First-principles data

Task: estimate the PBEsol result for Ga₃AlNAs₃ (space group Pm) ((001) plane strained biaxially by +1%).
Answer: lowest ω_opt(Γ) (< 0 if imaginary) 47.19 cm^-1

Q: What does PET-MAD-S 1.6 (machine-learned potential) give for ordered Hg₀.₂₅Zn₀.₇₅Se₀.₅Te₀.₅ (space group P3m1)?
A: The lowest ω_opt(Γ) (< 0 if imaginary) is 24.77 cm^-1.

Task: estimate the r²SCAN result for BaInP (space group P3m1).
Answer: directionally averaged hole effective mass (harmonic mean) 0.338 m_0

Task: estimate the HISS result for Cu₂CoCrO₄ (space group C2/m).
Answer: magnetic moment 0.00 μ_B/atom

Q: What does PET-OMAD-S (machine-learned potential) give for Cs₂PdH₄ (space group P4₂/mnm) (+3.6% uniaxial deformation along [001], cell otherwise fixed)?
A: The E(ε) − E(0) is 1.606 meV/atom and the σ_uniaxial (tensile > 0) is 0.559 GPa.

Q: What does r²SCAN give for SrCd2TeO6 (space group R-3)?
A: The formation energy per atom is -1.69 eV/atom.

Q: What does PET-OMat-S (machine-learned potential) give for TiSiC₂ (space group P4̄m2) (at p = 15 GPa)?
A: The isotropic average of the lattice thermal conductivity tensor at room temperature is 49.69 W/(m K), the lattice thermal conductivity κ_⊥ (normal to c) at room temperature is 64.54 W/(m K), the c-axis lattice thermal conductivity at room temperature is 20.00 W/(m K) and the lattice thermal conductivity (κ_xx + κ_yy + κ_zz)/3 at room temperature with one isotope per element is 51.88 W/(m K).

Task: estimate the r²SCAN result for zirconium germanate (space group I4₁/a) ((001) plane strained biaxially by +0.75%).
Answer: lowest ω_opt(Γ) (< 0 if imaginary) 169.9 cm^-1

Q: What does MACE-MPA-0 (machine-learned potential) give for ordered Ba₀.₅Sr₀.₅ZnGe (space group P3̄m1) (remark: without LO-TO splitting)?
A: The highest optical phonon frequency at Γ is 164 cm^-1.

Q: What does r²SCAN give for B4 magnesium oxide?
A: The maximum zone-centre phonon frequency ω_max of the modelled cell is 570.6 cm^-1.

Task: estimate the M06 result for Na2PdClBr3 (space group Amm2).
Answer: calculated E_gap 2.89 eV

Task: estimate the GW (G0W0 from r²SCAN) result for HfSSe (space group P3m1) (-4.5% biaxial strain in the (0001) plane, other dimensions held).
Answer: calculated E_gap 0.77 eV

Q: What does PET-OMAD-S (machine-learned potential) give for CuSbS (space group Pnma)?
A: The lowest ω_opt(Γ) (< 0 if imaginary) is 21.53 cm^-1.

Task: estimate the LDA result for CaAl₂SiSn (space group P3m1).
Answer: average volume per atom 22.4 Å^3/atom

Q: What does sX-LDA give for ZrAuGa (space group F4̄3m)?
A: The calculated minimum vertical band gap is 0.406 eV.

Task: estimate the AM05 result for LaZr₂Zn (space group P4/mmm).
Answer: formation energy per atom -0.04 eV/atom

Q: What does r²SCAN give for CsNCO (space group R3m)?
A: The average electron effective mass is 0.61 m_0.

Q: What does r²SCAN-L give for moncheite (platinum ditelluride) (uniaxial [112̄0] strain of +0.5%)?
A: The average volume per atom is 26.5 Å^3/atom.
Experimentally, unstrained PtTe2 (P-3m1) has a volume of 24.43 Å³/atom (diffraction).

Q: What does PBEsol+D3(BJ) give for Ga₂PBi (space group I4̄2d)?
A: The average volume per atom is 24.6 Å^3/atom.

Q: What does r²SCAN give for Pt5AlSi (space group P4/mmm)?
A: The formation energy per atom is -0.75 eV/atom.

Task: estimate the r²SCAN result for vacancy-ordered double perovskite rubidium hexachlorostannate (uniaxial [001] strain of +2%).
Answer: static ε_r 6.6

Q: What does r²SCAN give for strontium zirconate (space group R3̄)?
A: The mean high-frequency relative permittivity is 3.745, the orientationally averaged refractive index in the long-wavelength limit is 1.935 and the Δn (n_e − n_o) is -0.114.

Q: What does PBEsol give for GaAl₂P₂As (space group P3m1) (uniaxial [112̄0] strain of +2%)?
A: The lowest ω_opt(Γ) (< 0 if imaginary) is 66.58 cm^-1, the isotropic average of the lattice thermal conductivity tensor at room temperature is 36.10 W/(m K), the lattice thermal conductivity κ_⊥ (normal to c) at room temperature is 40.45 W/(m K), the c-axis lattice thermal conductivity at room temperature is 27.39 W/(m K) and the lattice thermal conductivity (κ_xx + κ_yy + κ_zz)/3 at room temperature with one isotope per element is 36.56 W/(m K).

Task: estimate the PET-OMat-S (machine-learned potential) result for Be3Zn2S5 (space group R3m).
Answer: average volume per atom 16.7 Å^3/atom

Q: What does r²SCAN give for ordered ZnSe₀.₂₅S₀.₅Te₀.₂₅ (space group Cm) (uniaxial [100] strain of +2.4%)?
A: The E(ε) − E(0) is 3.252 meV/atom and the σ_uniaxial (tensile > 0) is 1.945 GPa.

Q: What does LAK give for YScAlN₃ (space group P3m1) (uniaxial [11̄00] strain of +2.4%)?
A: The E(ε) − E(0) is 4.881 meV/atom and the σ_uniaxial (tensile > 0) is 5.328 GPa.

Task: estimate the r²SCAN+D3(BJ)-ATM result for CdInPSe (space group R3m).
Answer: average volume per atom 26.9 Å^3/atom

Q: What does PBEsol+D3(BJ) give for AgHSe (space group Aem2)?
A: The average volume per atom is 17.8 Å^3/atom.

Q: What does r²SCAN give for Li₂TlAlSe₄ (space group I4̄) ((001) plane strained biaxially by -2%)?
A: The E(ε) − E(0) is 2.371 meV/atom and the mean biaxial stress (tension positive) is -0.776 GPa.

Q: What does B3LYP give for In₆WO₁₂ (space group R3̄) ((0001) plane strained biaxially by +1.5%)?
A: The calculated E_gap is 3.89 eV.

Task: estimate the HSE06 result for La₃CoSn (space group Pm3̄m) (remark: without LO-TO splitting).
Answer: highest optical phonon frequency at Γ 124 cm^-1

Task: estimate the r²SCAN result for Zr₁₀AgAu (space group C2/m).
Answer: average volume per atom 21.9 Å^3/atom